According to GGA-PBEsol, zinc-blende SiGe [F-43m] (at 1.5 GPa) has an average electron effective mass of 0.26 m0.
Experimentally, ZnS (F-43m) has an electron mass of 0.2 m_e (infrared cyclotron resonance in pulsed fields). At the PBE+SOC level, sphalerite (ZnS) shows an average electron effective mass of 0.16 m0.
At the GLLB-SC level, calcite CaCO$_3$ (under an applied pressure of 20 GPa) (remark: doubtful) shows an average electron effective mass of 3.11 m0.
According to GGA-PBEsol, rock-salt SrTe (under an applied pressure of 2 GPa) has an average electron effective mass of 0.31 m0.
Experimentally, unstrained InP (F-43m) has an electron mass of 0.078 m_e (298 K). According to GGA-PBEsol, zinc-blende InP (uniaxial strain ε = +3% along [001]) has an average electron effective mass of 0.04 m0.
At the LAK level, LiO$_3$Br [R3m] shows an average electron effective mass of 0.75 m0.
At the r²SCAN level, AlBN$_2$ [P3m1] (uniaxial strain ε = -0.75% along [1$\bar{1}$00]) shows an average electron effective mass of 0.49 m0.
At the GGA-PBEsol level, GaBP2 [P3m1] (+3.6% biaxial strain in the (0001) plane, other dimensions held) (remark: doubtful) shows an average electron effective mass of 0.33 m0.
According to GGA-PBEsol, cubic BAs [F$\bar{4}$3m] ((001) in-plane biaxial strain of +2.4%, no out-of-plane cell relaxation) has an average electron effective mass of 0.30 m0.
According to PBEsol+D3(BJ), 2H-SnS$_2$ [P$\bar{3}$m1] has an average electron effective mass of 0.36 m0.
At the mBJ level, NaN$_3$ [R$\bar{3}$m] (under an applied pressure of 7.5 GPa) shows an average electron effective mass of 1.64 m0.
According to GGA-PBEsol, rock-salt CaS (under uniaxial strain of +2.4% in the [001] direction, other dimensions fixed) (remark: doubtful) has an average electron effective mass of 0.41 m0.
At the GGA-PBEsol level, half-Heusler NiTiGe [F$\bar{4}$3m] (under an applied pressure of 12 GPa) shows an average electron effective mass of 0.83 m0.
Experiment gives ZnTe (F-43m) an electron mass of 0.12 m_e (average weighted mass). According to GGA-PBE, sphalerite ZnTe has an average electron effective mass of 0.08 m0.
According to rSCAN, hexagonal Na$_3$Sb [P6$_3$/mmc] ((0001) biaxial strain, ε = -2%) has an average electron effective mass of 0.11 m0.
At the vdW-DF level, antifluorite Li2Te [Fm-3m] (+2.4% uniaxial strain along [111]) shows an average electron effective mass of 0.27 m0.